Calculated properties

Mg4IrAuIn2 (P-6m2) by hybrid DFT (HSE06) → atomic volume 20.0 A^3/atom
Y$_{2}$CuGa (Fm-3m) by SCAN → atomic volume 21.8 A^3/atom
D022 niobium trialuminide, -0.5% uniaxial strain along [100] by revTPSS → atomic volume 15.7 A^3/atom
ordered PtS$_{0.5}$Se$_{0.5}$ (P-4m2), -1% uniaxial strain along [110] by DFT (r2SCAN) → atomic volume 20.1 A^3/atom
delafossite InCuO2 (R-3m) by PET-OMAD-S (machine-learned potential) → atomic volume 13.7 A^3/atom [lab value: volume = 13.60 Å³/atom (diffraction)]
Sb$_{3}$As (R-3m) by DFT (r2SCAN) → atomic volume 30.0 A^3/atom
HfNbN (Pmn2$_{1}$) by hybrid DFT (HSE06) → atomic volume 14.2 A^3/atom
InSbO3 (R3m) by AM05 → atomic volume 15.8 A^3/atom